Task: estimate the r²SCAN+rVV10 result for a (001)-oriented YSb2O4Cl surface (No. 123).
Answer: semilocal ionisation energy 6.50 eV and semilocal electron affinity 5.34 eV

Q: What does r2SCAN give for MgMoO3 (magnesium molybdenum oxide) (No. 12)?
A: The shear modulus is 61 GPa and the Young's modulus is 157 GPa.

Q: What does r2SCAN give for CH3|Ge4|H with 11.5×10¹² holes per cm²?
A: The gate voltage is -0.0299 V and the capacitance-equivalent thickness is 1.74 nm.

Task: estimate the r2SCAN result for NaSrBi intermetallic (No. 129).
Answer: density 5.21 g/cm³, energy above competing phases 24 meV/atom and cohesive energy 2.61 eV/atom

Task: estimate the RPBE against the same mixture result for CaMg2Al20 (P4/nmm) (compare: mixture).
Answer: energy in RPBE above the mixture of its competing phases 23 meV per atom

Q: What does r²SCAN+rVV10 give for IrPtCl7F (No. 5)?
A: The volume is 23 Å³/atom.

Q: What does HSE06 give for ThTeF2 (No. 160)?
A: The calculated band gap is 2.9 eV.

Q: What does VASP (PBEsol) give for Cu Σ5(210) with B and W?
A: The boundary energy is -0.882 J/m², the work of separation is 3.69 J/m² and the boundary expansion is 0.879 Å.

Q: What does r²SCAN+U give for MnTlSbO5 (No. 1)?
A: The density is 6.17 g/cm³ and the states at Fermi level is 0.074 per eV per atom.

Task: estimate the r2SCAN result for La2Sn2O7 (lanthanum tin oxide) (No. 227).
Answer: density 6.75 g/cm³, energy above competing phases -120 meV/atom and cohesive energy 5.93 eV/atom

Task: estimate the the study of doping limits (r²SCAN+rVV10, against HSE06's band edges) result for HgCsSbSe3 (No. 14).
Answer: n-type doping limit below the conduction-band bottom 0.36 eV

Task: estimate the r²SCAN+rVV10 result for a (010)-oriented TiNiSi-type SnPtLa surface.
Answer: surface energy 1.2 J/m2

Q: What does r2SCAN give for an O interstitial defect in A15 IrNb3?
A: The binding energy of one added O atom is 1.88 eV, the volume that one added O atom takes up is 9.8 Å³ and the change of the cell's net moment with one O atom added is 0.00 μB.

Q: What does r2SCAN give for rorisite (CaClF) (P4/nmm)?
A: The volume is 17 Å³/atom.
In experiments on CaClF (P4/nmm), the volume is 17.23 Å³/atom (diffraction).

Q: What does HSE06 give for WMo2S6 (Cmcm)?
A: The calculated band gap is 1.4 eV.

Q: What does VASP (PBE) give for 3C-Al3GaN4 (10 µm thick, doping 2e15 cm⁻³)?
A: The breakdown voltage is 2320 V, the log10 of the tunnelling current at breakdown is -10.5 A/cm², the field at which electrons ionise 10⁴ times per cm is 3.57 MV/cm, the electrons' drift velocity at breakdown is 1.10 10⁷ cm/s and the holes' ionisation threshold is 4.02 eV.